CoGe4 (P3121, No. 152), keeping the RuGe4 lattice
functional: r2SCAN
density of states N(E) averaged over approximately EF ± 0.4 eV: 0.252 states/eV per atom
VRH shear modulus G: 52.49 GPa
Young's modulus E in the Hill approximation: 124.9 GPa
elastic stiffness c11: 140.5 GPa
elastic stiffness c12: 41.03 GPa
elastic stiffness c13: 20.03 GPa

AlCo4GaNb2 (P4/mmm, No. 123), ordered P4/mmm structure with 33% unlike-atom pairs
functional: PBEsol
density of states N(E) averaged over approximately EF ± 0.4 eV: 0.791 states/eV per atom
E_rel (reference: P4/mmm ordering, 100% unlike pairs): 75.85 meV/atom

MoS2Se6Sn3 (P3m1, No. 156)
functional: vdW-DF-cx
remark: doubtful: the average over energy may be far from the value at the Fermi level itself, and can even change the other way
density of states N(E) averaged over approximately EF ± 0.4 eV: 0.322 states/eV per atom

Au4V (C2/m, No. 12)
functional: v2-sregTM
density of states N(E) averaged over approximately EF ± 0.4 eV: 0.571 states/eV per atom
maximum local spin moment: 1.899 μB
experimental value: Au4V (I4/m): ordered moment = 1 μB (for V, pulsed-field magnetization)

TiMoWO9 (P4mm)
functional: LDA
density of states N(E) averaged over approximately EF ± 0.4 eV: 0.520 states/eV per atom
maximum local spin moment: 0.002 μB

Au2P4Pb3Zn2 (P-3m1, No. 164), +2.4% [11-20]/[0001] shear strain
functional: WC
density of states N(E) averaged over approximately EF ± 0.4 eV: 0.199 states/eV per atom

N6Sc8Zr (R-3, No. 148)
functional: HSE12s
density of states N(E) averaged over approximately EF ± 0.4 eV: 0.289 states/eV per atom

Fe4MnPd4Pt3 (Pmmm, No. 47)
functional: rMS-RPBEl
remark: not the ground state
density of states N(E) averaged over approximately EF ± 0.4 eV: 0.715 states/eV per atom
spin polarisation near the Fermi level: -45.66 %
maximum local spin moment: 3.973 μB

As3Nb2PSi4V2 (I4mm, No. 107)
functional: r²SCAN+SOC
density of states N(E) averaged over approximately EF ± 0.4 eV: 0.240 states/eV per atom

Al2Co3Mn (P-3m1, No. 164)
functional: PBEsol+SOC
density of states N(E) averaged over approximately EF ± 0.4 eV: 0.609 states/eV per atom
maximum local spin moment: 2.685 μB
magnitude of the largest atomic orbital magnetic moment: 0.016 μB

GeMoO4 (Pmmm, No. 47)
functional: r2SCAN
density of states N(E) averaged over approximately EF ± 0.4 eV: 0.267 states/eV per atom
spin polarisation near the Fermi level: 44.62 %
maximum local spin moment: 1.489 μB
energy relative to the I41md ordering: 32.81 meV/atom

GePtW (Pnma, No. 62)
functional: HSE06
remark: doubtful: the cell's symmetry or starting geometry may have kept it from a lower structure
density of states N(E) averaged over approximately EF ± 0.4 eV: 0.401 states/eV per atom

N8Ti3Y5 (R-3m, No. 166), uniaxial [1-100] strain of +1.6%
functional: AM05
density of states N(E) averaged over approximately EF ± 0.4 eV: 0.288 states/eV per atom

NiO4V (Imma, No. 74), biaxially strained by +2.4% in the (001) plane
functional: PBEsol
density of states N(E) averaged over approximately EF ± 0.4 eV: 0.523 states/eV per atom
spin polarisation near the Fermi level: 9.81 %
maximum local spin moment: 0.173 μB

iron monoxide (I4/mmm, No. 139)
functional: PBEsol
remark: not the ground state
density of states N(E) averaged over approximately EF ± 0.4 eV: 1.260 states/eV per atom
VRH shear modulus G: 38.43 GPa
Young's modulus E in the Hill approximation: 107.5 GPa
maximum local spin moment: 3.460 μB
isotropic Poisson ratio (VRH): 0.398
speed of sound (longitudinal, polycrystalline): 6.070 km s⁻¹
experimental value: FeO (Fm-3m): ordered moment = 4.03 μB (for Fe, for the composition Fe₀.₉₉O, at 8 K, by neutron diffraction, on a powder); FeO (rock salt, Fm-3m): longitudinal speed of sound = 6.35 km/s (polycrystal); FeO (wüstite, Fm-3m): shear modulus = 47 GPa (298 K, polycrystalline average)

CoCuPdPt (P4mm, No. 99), uud state
functional: r2SCAN
density of states N(E) averaged over approximately EF ± 0.4 eV: 0.690 states/eV per atom
spin polarisation near the Fermi level: -13.53 %
maximum local spin moment: 2.180 μB
ΔE with respect to the parallel-spin start: 105.7 meV per Co atom

HfRhSn (Pnma, No. 62)
functional: r2SCAN
density of states N(E) averaged over approximately EF ± 0.4 eV: 0.534 states/eV per atom
VRH shear modulus G: 52.08 GPa
Young's modulus E in the Hill approximation: 138.1 GPa
isotropic Poisson ratio (VRH): 0.326
speed of sound (longitudinal, polycrystalline): 4.177 km s⁻¹
transverse wave speed cT in a polycrystalline solid: 2.122 km s⁻¹

AsS3Sb3 (R-3m, No. 166), biaxially strained by +0.75% in the (0001) plane
functional: rev-vdW-DF2
density of states N(E) averaged over approximately EF ± 0.4 eV: 0.120 states/eV per atom
total energy per atom referenced to zero strain: 0.773 meV/atom
mean biaxial stress (tension positive): 0.676 GPa

GaP3Ta8 (P422, No. 89)
functional: HSE06
density of states N(E) averaged over approximately EF ± 0.4 eV: 0.400 states/eV per atom

AlAuSc (P-62c, No. 190), biaxially strained by -1.6% in the (10-10) plane
functional: HSE06
density of states N(E) averaged over approximately EF ± 0.4 eV: 0.307 states/eV per atom
mean biaxial stress (tension positive): -2.546 GPa

MoNb2S8Ta (Pmm2, No. 25), pressure: 1 GPa
functional: r²SCAN+D3(BJ)
density of states N(E) averaged over approximately EF ± 0.4 eV: 0.535 states/eV per atom

Hg2Sn2AsSb3 (Cm)
functional: HSE06
density of states N(E) averaged over approximately EF ± 0.4 eV: 0.092 states/eV per atom

Pd2Si2U (I4/mmm, No. 139), biaxially strained by +3.6% in the (001) plane
functional: LDA+SOC
density of states N(E) averaged over approximately EF ± 0.4 eV: 1.403 states/eV per atom
maximum local spin moment: 1.449 μB
magnitude of the largest atomic orbital magnetic moment: 2.650 μB
experimental value: unstrained Pd2Si2U (ThCr2Si2 type, I4/mmm): ordered moment = 2 μB (for U)

neptunium trihydride (P-3m1, No. 164), biaxially strained by +3.6% in the (0001) plane
functional: HSE06
density of states N(E) averaged over approximately EF ± 0.4 eV: 0.259 states/eV per atom

Co4SbSc5 (P4/mmm, No. 123), ferromagnetically ordered
functional: LDA
density of states N(E) averaged over approximately EF ± 0.4 eV: 0.588 states/eV per atom
spin polarisation near the Fermi level: 0.64 %
maximum local spin moment: 0.131 μB

C6Ge2Pb3Si5 (P3m1, No. 156)
functional: LDA
density of states N(E) averaged over approximately EF ± 0.4 eV: 0.236 states/eV per atom

AlFeHf2 (P4/mmm, No. 123), 120° spin-spiral state
functional: AM05
density of states N(E) averaged over approximately EF ± 0.4 eV: 0.846 states/eV per atom
maximum local spin moment: 0.780 μB
ΔE vs. the FM-start solution: 83.46 meV per Fe atom

ordered Hf0.25Zr0.75P (P-3m1, No. 164)
functional: vdW-DF
density of states N(E) averaged over approximately EF ± 0.4 eV: 0.315 states/eV per atom

Bi5Ga (C2/c, No. 15), pressure: 6 GPa
functional: HSE06+D3(BJ)
density of states N(E) averaged over approximately EF ± 0.4 eV: 0.436 states/eV per atom

Pt2NiAgCo8 (P2/m), +2% uniaxial strain along [010], other dimensions held
functional: r2SCAN
density of states N(E) averaged over approximately EF ± 0.4 eV: 0.750 states/eV per atom
spin polarisation near the Fermi level: -65.62 %
maximum local spin moment: 2.135 μB
total energy per atom referenced to zero strain: 3.605 meV/atom
stress along the uniaxial loading direction (positive for tension): 4.619 GPa

MgNi9Y2 (R3m, No. 160), biaxially strained by +1.5% in the (10-10) plane
functional: r2SCAN
density of states N(E) averaged over approximately EF ± 0.4 eV: 0.837 states/eV per atom
spin polarisation near the Fermi level: -41.42 %
maximum local spin moment: 0.414 μB

Co8MoNb2Ta (P3m1, No. 156), pressure: 10 GPa
functional: rev-vdW-DF2
density of states N(E) averaged over approximately EF ± 0.4 eV: 1.462 states/eV per atom